A sheet of Hf2ZrS2Se4 was studied in HSE06@PBE, where its CBM depth below vacuum equals 4.60 eV.
Within r²SCAN, rock-salt AgF (Fm-3m) is found to have an atomic volume of 14.9 Å³ per atom. Experimentally, it has a volume of 14.89 Å³/atom (diffraction).